Calculated properties

BAl4P4As [I-4, tetragonal]
functional: r²SCAN
atomic volume: 18.8 Å³ per atom

AlInScAg [Pmmm, orthorhombic], +0.75% strain applied along the [010] axis
functional: r²SCAN
atomic volume: 19.4 Å³ per atom

Ge3N [Cmmm, orthorhombic]
functional: r2SCAN+rVV10
atomic volume: 34.5 Å³ per atom

Co7Fe2Mn5 [P4/mmm, tetragonal]
functional: HSE06
remark: doubtful: the cell isn't fully relaxed
atomic volume: 13.0 Å³ per atom

Ti3S5Se [R3]
functional: rev-vdW-DF2
atomic volume: 19.2 Å³ per atom

VZnInF6 [P312, trigonal], alternating spin-up and spin-down (10-10) planes
functional: r²SCAN
atomic volume: 16.1 Å³ per atom

Ag2Sr [P6/mmm, hexagonal]
functional: PET-OMat-S (machine-learned potential)
atomic volume: 27.4 Å³ per atom
measured: Ag2Sr (Imma): volume 25.57 Å³/atom (diffraction)

Co6MnV [P-6m2, hexagonal]
functional: PET-OMat-S (machine-learned potential)
atomic volume: 10.6 Å³ per atom

LiAg2SbSe4 [I-42m, tetragonal]
functional: WC
atomic volume: 26.8 Å³ per atom

SnCaSr2O [P4/mmm, tetragonal]
functional: PBEsol
atomic volume: 25.0 Å³ per atom

InIr2Ta [P4/mmm, tetragonal]
functional: PET-OMat-S (machine-learned potential)
atomic volume: 17.0 Å³ per atom

zinc-blende ZnSe [F-43m]
functional: Stillinger-Weber (force field)
atomic volume: 22.8 Å³ per atom
measured: volume 22.55 Å³/atom (diffraction)